Calculated properties

[PET-OMat-S (machine-learned potential)] trigonal Tl2Al2SSe3 [P3m1], -1% isotropic strain within the (0001) plane: volume per atom = 23.3 Å³ per atom
[r2SCAN] monoclinic InCaGe [C2/m], fixed SrInGe cell: average nearest-neighbor distance ⟨dNN⟩ = 2.949 Å, mean Ca-site bond distance (CN = 12) = 3.510 Å
[r2SCAN+D3(BJ)] monoclinic Sb2SSeTe [P2_1/m], under biaxial strain of +3% in the (010) plane, other dimensions fixed: lowest zone-center optical phonon frequency (negative if imaginary) = 23.50 1/cm
[SCAN+rVV10] orthorhombic Cr2MnMo3V6 [Cmmm], ε_[010] = +1.2%, uniaxial: average DOS within approximately ±0.4 eV of the Fermi level = 0.753 states/eV per atom
[r2SCAN] La4Fe2Zn2BC [I4/mmm] (remark: doubtful; without LO-TO splitting): top zone-centre optical mode = 649 1/cm
[revTPSS] orthorhombic Pt2Ti2Mg [Immm]: volume per atom = 16.6 Å³ per atom
[LDA] trigonal VTiN [P3m1]: volume per atom = 10.9 Å³ per atom
[MACE-MPA-0 (machine-learned potential)] rhombohedral ZnCuNiSr [R3m]: Hill shear modulus = 25.25 GPa, aggregate Young's modulus Y (VRH) = 64.22 GPa, elastic stiffness coefficient c11 = 120.5 GPa, elastic stiffness coefficient c12 = 46.44 GPa, elastic stiffness coefficient c13 = 11.13 GPa, elastic stiffness coefficient c33 = 70.80 GPa
[HSEsol] orthorhombic Al2Ru3Ti [Cmmm]: computed Eg = 0.00 eV
[MACE-MPA-0 (machine-learned potential)] trigonal BiBaKI6 [P312]: lowest zone-center optical phonon frequency (negative if imaginary) = -25.69 1/cm
[PBEsol] tetragonal Al4Ru5Ta [P4/mmm]: volume per atom = 13.7 Å³ per atom
[HSE06] K2Li2SnTe4 [Fmm2], +3.6% biaxial strain in the (001) plane, other dimensions held: computed direct band gap = 2.061 eV
[r2SCAN] trigonal Ca3S2Se [P-3m1], -3.6% isotropic strain within the (10-10) plane (remark: without LO-TO splitting): top zone-centre optical mode = 326 1/cm
[HSE12s] monoclinic RuSi [C2/m]: average DOS within approximately ±0.2 eV of the Fermi level = 0.558 states/eV per atom, mean Fermi speed = 4.253 10⁵ m/s
[r2SCAN] monoclinic VMg4SbAs6 [Cm], fixed Mg4VPAs6 cell: average nearest-neighbor distance ⟨dNN⟩ = 2.445 Å, mean Sb-site bond distance (CN = 4) = 2.548 Å
[HSE06] trigonal BiTa2K3O9 [P-3m1]: computed direct band gap = 3.479 eV
[PBEsol] cubic RuCa2H6 [Fm-3m]: frequency of the highest optical mode at Γ in the computed cell = 1824 1/cm
[PBEsol] tetragonal Al2GaScN4 [P-42m]: static relative permittivity = 10.4
[r2SCAN] trigonal Zr3HfC2As2 [P3m1]: bulk resistivity at room temperature = 40.6 micro-ohm cm
[r2SCAN] monoclinic Ta2GeSi3 [C2]: mass density = 9.587 g/cm3, average nearest-neighbor distance ⟨dNN⟩ = 2.549 Å, a-axis length = 4.813 Å, b = 8.627 Å, c lattice constant = 4.951 Å, lattice angle β of the conventional cell = 119.1 degrees
[r2SCAN] tetragonal Ca4GeAs [P4/mmm]: average DOS within approximately ±0.2 eV of the Fermi level = 0.408 states/eV per atom, directionally averaged bare plasma frequency = 2.626 eV, Drude plasma frequency for light polarized in the basal plane = 2.525 eV, free-carrier plasma energy in the c direction = 2.818 eV, ⟨ρλ⟩ (orientational average) = 30.69 10⁻¹⁶ Ω m², basal-plane ρλ = 33.58 10⁻¹⁶ Ω m²
[r2SCAN] Cd4SSe3 [Pm]: a-axis length = 6.999 Å, b = 4.294 Å, c lattice constant = 7.441 Å, mass density = 5.336 g/cm3, average nearest-neighbor distance ⟨dNN⟩ = 2.601 Å, lattice angle β of the conventional cell = 90.02 degrees
[PBEsol] rhombohedral CsNCO [R3m]: volume per atom = 26.4 Å³ per atom
[rev-vdW-DF2] orthorhombic Cu2LiKBr4 [I222], ε_[010] = -0.5%, uniaxial: computed Eg = 1.98 eV
[rVV10] monoclinic ZrTeSe4 [C2/m] (remark: without LO-TO splitting): top zone-centre optical mode = 220 1/cm
[PBEsol] orthorhombic Ni2NbTa3 [Amm2]: bulk elastic modulus = 212 GPa
[TM] rhombohedral Ni3IrLu2 [R-3m]: average DOS within approximately ±0.2 eV of the Fermi level = 0.916 states/eV per atom
[LDA] cubic ZnLiP [F-43m]: bulk elastic modulus = 77 GPa
[PET-MAD-S 1.6 (machine-learned potential)] rhombohedral LaKO2 [R-3m], at p = 7.5 GPa: volume per atom = 16.8 Å³ per atom; vs experiment: LaKO2 (R-3m) at ambient pressure: volume 18.49 Å³/atom (diffraction)
[PBEsol] SrYAgTe3 [Cmcm]: bulk elastic modulus = 41 GPa
[r2SCAN+D3(BJ)] trigonal H2P2ZrO6 [P-3m1]: lowest zone-center optical phonon frequency (negative if imaginary) = -37.68 1/cm
[PET-MAD-S 1.6 (machine-learned potential)] Ge3C [P-6m2]: bulk elastic modulus = 85 GPa